Computed values

| Crystal | Symmetry | System | Functional | Remark | Result | expt. |
|---|---|---|---|---|---|---|
| calcium cadmium zinc sulfide CaCdZn2S4 | I-42m | - | r2SCAN | - | a-axis lattice thermal conductivity at 300 K (r2SCAN, phonon BTE) 4.97 W/mK; κL along b at 300 K (r2SCAN, phonon BTE) 4.97 W/mK; lattice thermal conductivity along the c axis at 300 K (BTE, r2SCAN) 3.58 W/mK; phonon mean-free-path at a normalised accumulated thermal conductivity of 0.5 at 300 K (Peierls–Boltzmann equation, r²SCAN) 45.5 nm; isotopically pure average lattice thermal conductivity at 300 K (r2SCAN, BTE) 4.59 W/mK; four-phonon scattering fraction for heat-carrying modes at 300 K from the Boltzmann transport equation with r2SCAN 11.3 % | - |
| CuZnAlTe3 | Cm | - | an optimally tuned hybrid (PBE-based, with a spin-orbit correction) | - | offset of the lowest direct gap above the band gap, calculated with the optimally tuned hybrid 0.04 eV | - |
| (C2SF7)(AsF6) | P2_1/c | - | BSE on r2SCAN | - | C K-edge XLD 16.40 Mb; BSE core-exciton binding energy of the first C K-edge peak 5.3 eV | - |
| lithium tantalum oxide Li3Ta12O31 | Pm | - | r2SCAN | - | compression modulus 163 GPa | - |
| intermetallic Y2Pt | Pnma | - | r2SCAN, with independent particles | - | imaginary part of the film's refractive index at 248 nm 2.21; index of refraction of the film at 248 nm 2.27 | - |
| potassium copper tantalum selenide KCu2TaSe4 | Ama2 | - | DD-RSH-CAM with spin-orbit coupling | - | calculated band gap 3.05 eV | - |
| intermetallic Ti2Nb3Mo4 | P-3m1 | - | r2SCAN | - | width of the hyperbolic energy window 0.00 eV; chroma √(a*² + b*²) 1; perceptual lightness L* 81; a* (+ red, − green) 1; b* 1; lowest plasma energy ħω_p over all polarisations 4.96 eV | - |
| B2 FeCo | - | - | time-dependent r2SCAN | - | main peak position of the TDDFT energy-loss function 25.4 eV | - |
| Na2GeSe3 | P21/c | - | HSE06 | - | calculated band gap 2.66 eV | band gap 2.6 eV (absorption edge in optical transmission) |
| Tb5Ni2Sb | I4/mcm | - | r2SCAN+rVV10, with independent particles | - | imaginary part of the film's refractive index at 248 nm 2.11; index of refraction of the film at 248 nm 1.77 | - |
| intermetallic Ca2AgGa3 | Cm | - | r2SCAN | - | total magnetic moment per atom 0.00 μ_B/atom | - |
| ZnSe | P6222 | (10-13) surface | r2SCAN+rVV10 | - | γ_surf 0.56 J m⁻² | ZnSe (F-43m): surface energy 0.6 J/m² ((110) face, fracture energy, fracture experiments) |
| Heusler Co2VSi | - | - | r2SCAN+DMFT at 600 K with a fixed double counting | with mostly assumed scattering | electronic thermal conductivity κe in the paramagnetic state at 600 K from DMFT 15.5 W/mK | - |
| praseodymium gallium silicide Pr3GaSi3 | Imm2 | (112)-oriented surface | r2SCAN | - | γ_surf 0.99 J m⁻² | - |
| Mn2Ir | Cmcm | (131) surface | r2SCAN | - | γ_surf 2.02 J m⁻² | - |
| calcium palladium germanide CaPdGe | Imm2 | - | r2SCAN | - | V/N 19.8 Å³/atom | - |